compound  space group  system  experimental value  functional  result
SC16 GaAs  -  Ir replacing Ga (IrGa), 1/16 substitution  -  r2SCAN  unit cell dimension a 6.933 Å; average bond length at the dopant site (4 nearest neighbors) 2.424 Å; change in cell volume per atom -1.347 %
Rh5Si3  Pbam  -  a = 5.32, b = 10.13, c = 3.9 Å (X-ray diffraction, on the paper's own axes), density 9.47 g/cm³ (Rh5Ge3 type)  r2SCAN  unit cell dimension a 5.354 Å; b-axis lattice constant 10.24 Å; cell length c 3.866 Å; ρ_calc 9.379 g/cc; average nearest-neighbor distance 2.366 Å; shortest interatomic distance d_min 2.339 Å
EuAgSeF  -  (101) thin film, with a thickness of about 11 Å  -  PBEsol  unit cell dimension a 4.062 Å; b-axis lattice constant 9.973 Å; average nearest-neighbor distance 2.545 Å; vertical height h between the lowest and highest atoms 10.81 Å
GeBi4Te7  P31m  -  -  r2SCAN+rVV10  unit cell dimension a 7.555 Å; cell length c 24.26 Å
V5Ga2Si  I4/mcm  Al replacing Ga (Al_Ga), with 25% aluminum  -  r2SCAN  unit cell dimension a 6.322 Å; cell length c 10.88 Å; average bond length at the dopant site (9 nearest neighbors) 2.521 Å; change in cell volume per atom 0.175 %
ReCl2Br2  Immm  Se replacing Cl (SeCl), 1/12 substitution  -  r2SCAN+D3(BJ)  unit cell dimension a 6.686 Å; b-axis lattice constant 8.033 Å; cell length c 9.294 Å; avg. dopant–NN distance 2.252 Å; change in cell volume per atom 0.227 %
KSrBrI2  Cmcm  S substituting for Br, 16.7% S  -  HSE06  unit cell dimension a 4.770 Å; b-axis lattice constant 15.61 Å; cell length c 11.22 Å; average bond length at the dopant site (4 nearest neighbors) 3.193 Å; change in cell volume per atom -0.197 %
CdI2  -  Al substituting for Cd in a sheet, 1 in 12  -  r2SCAN  unit cell dimension a 4.276 Å; vertical height h between the lowest and highest atoms 3.438 Å; average bond length at the dopant site (6 nearest neighbors) 2.959 Å; ΔA_atom/A_atom -0.544 %